{"compound": "NaLiCs₂S₂", "space_group": "#12", "method": "MS-PBEl", "E_form [eV/atom]": -1.00}
{"compound": "In3Se2SF3", "space_group": "R32", "method": "r2SCAN meta-GGA", "E_form [eV/atom]": -1.46}
{"compound": "KCd₂BO₃BrCl", "space_group": "#146", "method": "r2SCAN meta-GGA", "E_form [eV/atom]": -1.83}
{"compound": "ZrNbO₄F", "space_group": "#17", "method": "DFT-LDA", "remark": "doubtful: it includes the strain energy of another functional's geometry", "E_form [eV/atom]": -3.45}
{"compound": "Ta₃NbW₂Zn₂", "space_group": "#107", "method": "PET-OMat-S (machine-learned potential)", "E_form [eV/atom]": -0.01}
{"compound": "In₃GaAs₃Sb", "space_group": "#6", "method": "PET-MAD-S 1.6 (machine-learned potential)", "E_form [eV/atom]": -0.32}
{"compound": "CaZrO₃", "space_group": "#161", "method": "DFT-LDA", "E_form [eV/atom]": -3.69, "experimental value": "CaZrO3 (Pnma): formation enthalpy -1767 kJ/mol (298 K, Kubaschewski's thermochemical tables)"}
{"compound": "MgZnCuInS₄", "space_group": "#82", "method": "PET-OMat-S (machine-learned potential)", "E_form [eV/atom]": -0.80}
{"compound": "Sr₄BiAs", "space_group": "#63", "method": "DFT (PBEsol)", "E_form [eV/atom]": -0.82}
{"compound": "Ta2N", "space_group": "P63/mmc", "method": "DFT (PBEsol)", "E_form [eV/atom]": -0.80, "experimental value": "Ta2N (phase not stated): formation enthalpy -65 kcal/mol (298 K)"}
{"compound": "Cd3SnSe4", "space_group": "I-42m", "method": "DFT-LDA", "E_form [eV/atom]": -0.39}
{"compound": "Sr2CaInN", "space_group": "P4/mmm", "method": "DFT (PBEsol)", "E_form [eV/atom]": -0.57}
{"compound": "ScTiPt₄Al₂", "space_group": "#123", "method": "BLYP", "E_form [eV/atom]": -1.08}
{"compound": "Mg4CuZn", "space_group": "I422", "method": "HSE06 hybrid DFT", "E_form [eV/atom]": -0.09}
{"compound": "HfTa₂Al₄", "space_group": "#139", "method": "rev-vdW-DF2", "E_form [eV/atom]": -0.31}
{"compound": "BaSrZr₂O₆", "space_group": "#146", "method": "r2SCAN+D3(BJ)", "E_form [eV/atom]": -3.54}